Calculated properties

Cr1 N2 W1 in Pmm2, orthorhombic was studied in GGA-PBE (remark: doubtful), where its cell parameter a equals 2.763 Å, its unit cell dimension b equals 2.797 Å, its c-axis length equals 4.817 Å, its volumetric mass density equals 11.77 g cm⁻³, its average nearest-neighbor distance equals 2.111 Å and its shortest center-to-vertex distance in the N coordination polyhedron equals 2.095 Å.
Within LDA, Ga2 S3 in Imm2, orthorhombic is found to have a cell parameter a of 3.613 Å, a unit cell dimension b of 10.87 Å, a c-axis length of 5.186 Å, a volumetric mass density of 3.842 g cm⁻³, an average nearest-neighbor distance of 2.232 Å and a shortest center-to-vertex distance in the S coordination polyhedron of 2.192 Å. Experiment gives Ga2 S3 (Cc) a density of 3.65 g/cm³ (298 K).
Within GGA-PBEsol, Mg5 Na2 Sn3 in I4/mmm, tetragonal (ε$_{biax}$ = +0.75% in the (001) plane) is found to have a cell parameter a of 4.692 Å, a c-axis length of 23.27 Å, a volumetric mass density of 3.396 g cm⁻³, an average nearest-neighbor distance of 2.985 Å, a shortest center-to-vertex distance in the Mg coordination polyhedron of 2.865 Å and a maximum first-shell bond length around magnesium of 3.554 Å.
Within LDA, Bi2 Se3 in Pnma, orthorhombic (at 6 gigapascals) is found to have a cell parameter a of 11.10 Å, a unit cell dimension b of 3.966 Å, a c-axis length of 10.88 Å, a volumetric mass density of 9.084 g cm⁻³, an average nearest-neighbor distance of 2.782 Å and a shortest center-to-vertex distance in the Bi coordination polyhedron of 2.753 Å. As measured, Bi2 Se3 (Pnma) has a = 11.83, b = 4.09, c = 11.62 Å (diffraction, on the paper's own axes). As measured, Bi2 Se3 (trigonal, R-3m) at ambient pressure has a density of 7.4 g/cm³.